Calculated properties

formula & space group & experiment & functional & remark & highest optical phonon frequency at Γ [cm-1] \\
\hline
LiScMg2Si2 & P-4m2 & - & r2SCAN+rVV10 & without LO-TO splitting & 360 \\
PaO(IO$_{4}$) & Pna2$_{1}$ & - & PBEsol & without LO-TO splitting & 761 \\
SrBi$_{2}$O$_{4}$ & R$\bar{3}$m & - & r2SCAN+rVV10 & without LO-TO splitting & 696 \\
Cs$_{3}$Ge$_{3}$SbCl$_{12}$ & R3m & - & r2SCAN+rVV10 & without LO-TO splitting & 310 \\
Li$_{3}$BiBr$_{6}$ & P31m & - & r2SCAN & without LO-TO splitting & 336 \\
AlO(CNO) & Pmmn & - & r2SCAN+D4 & without LO-TO splitting & 2278 \\
β2-ThNa2F6 & - & - & r2SCAN+rVV10 & without LO-TO splitting & 464 \\
Rb$_{2}$ZrF$_{6}$ & P$\bar{3}$m1 & - & r2SCAN & without LO-TO splitting & 577 \\
Na$_{7}$TaAs$_{4}$ & Pmn2$_{1}$ & - & r2SCAN+rVV10 & without LO-TO splitting & 258 \\
ZnHfF$_{6}$ & P312 & - & r2SCAN & without LO-TO splitting & 630 \\
sulvanite-type Cu$_{3}$VTe$_{4}$ & - & - & r2SCAN & without LO-TO splitting & 293 \\
Ba$_{3}$Zr$_{2}$S$_{7}$ & I4/mmm & - & r2SCAN+rVV10 & without LO-TO splitting & 382 \\
3R-ZrCl$_{2}$ & - & - & HSE06+D3 & without LO-TO splitting & 360 \\
Bi(BF4)F2 & P1 & - & r2SCAN & without LO-TO splitting & 1128 \\
Li$_{2}$MgGeS$_{4}$ & Pmn2$_{1}$ & - & r2SCAN & without LO-TO splitting & 419 \\
NaB$_{5}$C & P4mm & - & r2SCAN & without LO-TO splitting & 1359 \\
Zn$_{2}$(TeO$_{3}$)Cl$_{2}$ & Pccn & - & r2SCAN+D4 & without LO-TO splitting & 798 \\
Na$_{2}$CdSnS$_{4}$ & I$\bar{4}$2m & - & r2SCAN & without LO-TO splitting & 346 \\
BaTiO$_{3}$ & P4bm & BaTiO3 (tetragonal perovskite, P4mm): highest zone-centre phonon = 520 cm⁻¹ (powder, 300 K, Raman spectroscopy) & r2SCAN & without LO-TO splitting & 741 \\
CuBO$_{2}$ & Cc & - & HSE06 & without LO-TO splitting & 1407 \\
Al(N$_{3}$)Cl$_{2}$ & C2/m & - & r2SCAN+rVV10 & without LO-TO splitting & 2279 \\
Ag$_{5}$PS$_{4}$Cl$_{2}$ & Amm2 & - & r2SCAN & without LO-TO splitting & 510 \\
KF3 & I4/mcm & - & r2SCAN+rVV10 & without LO-TO splitting & 503 \\
orthorhombic NaBF$_{4}$ & - & - & r2SCAN & without LO-TO splitting & 1106 \\